[PET-MAD-S 1.6 (machine-learned potential)] Ti2SiGe [C2/m, monoclinic], +1.2% biaxial strain in the (001) plane (remark: without LO-TO splitting): highest optical phonon frequency at Γ = 365 1/cm
[r²SCAN] delafossite CuInO2 [R-3m], +0.75% biaxial strain in the (0001) plane: lowest zone-center optical phonon frequency (negative if imaginary) = 127.5 1/cm
[vdW-DF-C09] InBAsSb [R3m, rhombohedral]: N(E) within ~0.2 eV of EF = 0.343 states/eV per atom, Fermi-surface average of vF = 8.956 10⁵ m/s
[r²SCAN] Pd4GeSi [P-6m2, hexagonal]: N(E) within ~0.2 eV of EF = 0.436 states/eV per atom
[PET-OMat-S (machine-learned potential)] ScInAlN3 [P3m1, trigonal], +2% biaxial strain in the (0001) plane: strain energy = 11.83 meV/atom, mean in-plane stress σ∥ (positive = tensile) = 8.439 GPa
[PBE] MgZnO2 [P3m1, trigonal], +1% biaxial strain in the (0001) plane: strain energy = 1.565 meV/atom, mean in-plane stress σ∥ (positive = tensile) = 1.935 GPa
[PBE] Zn5SSe2Te2 [R3m], -1.2% uniaxial strain along [11-20]: strain energy = 0.851 meV/atom, uniaxial stress (tension positive) = -0.834 GPa
[r²SCAN] Al5GaN6 [P4/mmm, tetragonal]: E_f = -1.29 eV per atom
[PBE] Ti4Al2CN [P-3m1, trigonal], +0.75% biaxial strain in the (0001) plane: mean atomic volume = 13.8 A^3/atom
[PET-OMAD-S (machine-learned potential)] InScNAs [P3m1, trigonal]: compression modulus = 83 GPa
[MACE-MPA-0 (machine-learned potential)] B2 RuAl [Pm-3m], -1.2% biaxial strain in the (001) plane: lowest zone-center optical phonon frequency (negative if imaginary) = 297.1 1/cm
[PET-MAD-S 1.6 (machine-learned potential)] CsKTeCl6 [F-43m, cubic]: longitudinal wave velocity of the polycrystalline aggregate = 2.687 km s⁻¹, transverse acoustic velocity vT in polycrystalline form = 1.512 km s⁻¹, Debye temperature from elastic wave velocities = 159.6 K
[r²SCAN] WZ InP: mean atomic volume = 25.7 A^3/atom [experiment: InP (F-43m): volume 25.03 Å³/atom (diffraction)]
[PBEsol] CsSnBr2I [Amm2, orthorhombic] (remark: doubtful: the gap is so narrow that the bands may be crossed or inverted): calculated band gap = 0.04 eV [experiment: CsSnBr2I (alloy, Pm-3m): band gap 1.62 eV (diffuse reflectance)]
[PET-OMAD-S (machine-learned potential)] MgLaTl [P-62m, hexagonal], +0.8% uniaxial strain along [11-20]: strain energy = -0.054 meV/atom, uniaxial stress (tension positive) = 0.331 GPa
[PBE] MnIr2Au [Pmm2, orthorhombic], on the lattice of MnCo2Au: N(E) within ~0.2 eV of EF = 0.988 states/eV per atom, Fermi-surface average of vF = 2.010 10⁵ m/s, degree of spin polarisation around EF = -0.24 %, max. atomic spin moment ms = 3.016 μ_B